We ran r2SCAN with independent particles and HSE06's gap, where absorption reaches 1 per μm on mercury monoxide (P42/ncm) (gap: HSE06, wavelength: 589, thickness: 500) and found that its E(α = 1 μm⁻¹) is 3.48 eV.

When CaPt2O4 (I41/a) is calculated with r2SCAN meta-GGA, the magnetization M is 0.0 μ_B/atom.

We ran r2SCAN+U on Fe3VO6 (C2/c) and found that its computed minimum direct band gap is 1.00 eV.

We ran r2SCAN+rVV10 on FrCsTe (F-43m) and found that its magnetization M is 0.0 μ_B/atom.

We ran r2SCAN meta-GGA on rubidium hexafluorohafnate(IV) (Fm-3m) and found that its ΔHf is -3.6 eV atom⁻¹.

We ran PET-OMat, harmonic (on a structure that the potential relaxed and DFT didn't) on iron trihydroxide (P63) and found that its lowest Γ-point optical phonon frequency from a machine-learned potential (negative if imaginary) is 165 cm-1, its highest Γ-point phonon frequency without LO-TO splitting (machine-learning potential) is 3422 cm-1, its lowest phonon frequency at cell-doubling wavevectors from a machine-learning potential (negative if imaginary) is 75 cm-1, its most negative phonon frequency (MLIP, 0 if no imaginary modes) is 0 cm-1, its phonon ω_max (MLIP) is 3447 cm-1 and its MLIP-predicted mean phonon wavenumber is 903 cm-1.

We ran r2SCAN meta-GGA on TiVS2 (P-3m1) (no spin) and found that its shear modulus is 116 GPa and its modulus of elasticity is 280 GPa.

When Ca2Fe2O5 (Pmc21) is calculated with r2SCAN+U+rVV10, the energy relative to competing phases is 17 meV per atom.

We ran r2SCAN meta-GGA on Zr4MnN2 (I4/mmm) and found that its magnetization M is 0.0 μ_B/atom.

We ran r2SCAN+rVV10 on KNaSi8 (P3m1) and found that its shear modulus is 16 GPa and its modulus of elasticity is 42 GPa.

When YNiPb2 (Cmcm) is calculated with r2SCAN meta-GGA, the ΔHf is -0.3 eV atom⁻¹.

When EuSn3 (Pm-3m) is calculated with DFT (PBE), the mean atomic volume is 27 Å^3/atom.

When Na2Pd2Sn (R-3m) is calculated with r2SCAN meta-GGA, the mean atomic volume is 20 Å^3/atom.

We ran r2SCAN+U on Li5Mo6O12 (P-1) and found that its ΔHf is -2.0 eV atom⁻¹.

We ran r2SCAN meta-GGA on Ni2Sn3As3 (R-3) (non-spin-polarized) and found that its computed energy band gap is 0.0 eV.

When zinc(II) chloride (Pna21) is calculated with HSE06 hybrid DFT, the computed energy band gap is 5.6 eV.

We ran r2SCAN meta-GGA on pyrite-type osmium ditelluride and found that its crystal density is 11.07 g cm⁻³, its energy relative to competing phases is 15 meV per atom and its cohesive energy is 4.35 eV atom⁻¹.

When CuFe3Ti4O12 (Im-3) is calculated with r2SCAN+U, the computed energy band gap is 0.4 eV.

When Cs3LaBr6 (C2/c) is calculated with HSE06 hybrid DFT, the computed energy band gap is 5.4 eV.

We ran HSE06 hybrid DFT on LiCaP7 (P213) and found that its mean atomic volume is 24 Å^3/atom.

We ran r2SCAN+rVV10 on La2(CN2)3 (C2/m) and found that its mean atomic volume is 15 Å^3/atom.

We ran r2SCAN+U on Ag3FeSc3RhO9 (P3m1) and found that its computed energy band gap is 1.2 eV.

When scheelite-type thulium orthovanadate is calculated with DFT (PBE), the mean atomic volume is 12 Å^3/atom. In experiments on TmVO4 (I41/amd), the volume is 12.66 Å³/atom (diffraction).

When RbAlF4 (P4/mbm) is calculated with r2SCAN meta-GGA, the computed energy band gap is 8.2 eV.